First-principles data

Formula  Space group  measured  Theory  Remark  Result
K6OSeI2  Fm-3m, no. 225  -  r²SCAN  -  magnetic moment 0.00 μB/atom
LiCoO2  Pmma  LiCoO2 (R-3m): volume 8.04 Å³/atom (298 K, diffraction)  r²SCAN  -  volume 8.0 Å³/atom
intermetallic Tm2Ir3Cu  R-3m, no. 166  -  PBEsol  4f levels left out  theoretical band gap 0.00 eV
cesium gold phosphide (CsAu2P)  I41/amd, no. 141  -  r2SCAN+rVV10  -  volume 32.7 Å³/atom
ZrOS  P3m1, no. 156  -  r2SCAN+D4  -  magnetic moment 0.00 μB/atom
Fe6Zn2CN  Amm2, no. 38  -  r²SCAN  -  formation energy 0.01 eV/atom
nickel copper zinc antimonide (NiCuZn3Sb3)  P3m1, no. 156  -  r²SCAN  -  density 7.05 g/cm³; energy above competing phases 48 meV/atom; cohesive energy 2.68 eV/atom; states at Fermi level 0.37 per eV per atom
strontium actinium indium oxide (SrAcInO4)  C2/m, no. 12  -  r²SCAN  -  formation energy -2.80 eV/atom
sodium barium antimonide (NaBaSb)  P63/mmc, no. 194  -  HSEsol  -  volume 33.9 Å³/atom
intermetallic SmIr  Pm-3m, no. 221  -  PBE  -  volume 21.5 Å³/atom
Ru2MnSb  Fm-3m  -  r2SCAN+rVV10  -  density 10.61 g/cm³; energy above competing phases -83 meV/atom; cohesive energy 5.17 eV/atom; states at Fermi level 0.41 per eV per atom
Al3PSe3  Pc, no. 7  -  HSE06  -  formation energy -0.91 eV/atom